Simulation summary

SnFeAg2S4 in #42 by HSEsol => calculated bandgap energy 1.66 eV
In2BaSb in #99 by PET-OMat-S (machine-learned potential) (remark: without LO-TO splitting) => highest optical phonon frequency at Γ 114 1/cm
MoRb2I4Br2 in #139 by GGA-PBEsol => E_f -1.06 eV per atom
WC-type niobium mononitride by GGA-PBEsol => V/N 10.7 Å^3/atom; vs measured: volume = 10.44 Å³/atom (diffraction)